First-principles data

The (11-20) surface of Zn2AsBr (R3m) (8.1 Å film) was studied in DFT-HSE06, where its calculated electronic band gap equals 2.1 eV. Bi2S2Se (P2/m) was studied in optB88-vdW, where its calculated electronic band gap equals 0.3 eV. Within HSE06@PBE, a (111) slab of vacancy-ordered double perovskite cesium hexachlorostannate(IV) (11.9 Å thick film) is found to have a calculated electronic band gap of 4.2 eV. In the lab, bulk Cs2SnCl6 (Fm-3m) shows an optical gap of 4.89 eV (powder, diffuse reflectance). A neutral vacant Al site in D03-ordered triiron aluminide (32 atoms per supercell) was studied in DFT-PBE, where its D(E) averaged from about 0.4 eV below to about 0.4 eV above E_F equals 0.863 states/eV per atom, its spin polarization near E_F equals -28.70 %, its cell spin magnetic moment equals 50.59 Bohr magnetons and its max. atomic spin moment m_s equals 2.431 Bohr magnetons.